Calculated properties

| crystal | symmetry | system | method | remark | result | expt. |
|---|---|---|---|---|---|---|
| HfZrNbN<sub>3</sub> | Imm2, orthorhombic | - | AM05 | - | density of states N(E) averaged over approximately E<sub>F</sub> ± 0.2 eV 0.321 states/eV per atom | - |
| titanium monosulphide (TiS) | - | thin (10-10)-oriented layer, about 8 Å thick | WC | - | density of states N(E) averaged over approximately E<sub>F</sub> ± 0.2 eV 1.206 states/eV per atom | - |
| LaNi<sub>2</sub>Ge<sub>2</sub> | I4/mmm, tetragonal | (100) facet, 6.2 Å film | r2SCAN | - | density of states N(E) averaged over approximately E<sub>F</sub> ± 0.2 eV 0.555 states/eV per atom | - |
| tetragonal diplatinum silicide | - | - | rev-vdW-DF2 | - | density of states N(E) averaged over approximately E<sub>F</sub> ± 0.2 eV 0.255 states/eV per atom; mean Fermi speed 10.37 10⁵ m/s | - |
| PtNiSi<sub>2</sub> | Pmc2<sub>1</sub>, orthorhombic | - | LDA | - | density of states N(E) averaged over approximately E<sub>F</sub> ± 0.2 eV 0.257 states/eV per atom | - |
| half-Heusler MnPtSb | - | - | BLYP | - | density of states N(E) averaged over approximately E<sub>F</sub> ± 0.2 eV 0.284 states/eV per atom; mean Fermi speed 7.316 10⁵ m/s; DOS spin polarization near E<sub>F</sub> 72.04 %; maximum site-projected spin moment 3.882 Bohr magnetons | ordered moment = 4.02 μB (for Mn, XMCD sum rules) |
| TiTaRu<sub>2</sub> | Fm-3m, cubic | - | r²SCAN+rVV10 | doubtful | density of states N(E) averaged over approximately E<sub>F</sub> ± 0.2 eV 0.781 states/eV per atom | - |
| NiFe | - | (110) film, about 9 Å thick ({100} on the underlying cubic axes) | PBE | - | density of states N(E) averaged over approximately E<sub>F</sub> ± 0.2 eV 0.920 states/eV per atom; DOS spin polarization near E<sub>F</sub> -61.85 %; maximum site-projected spin moment 2.946 Bohr magnetons | - |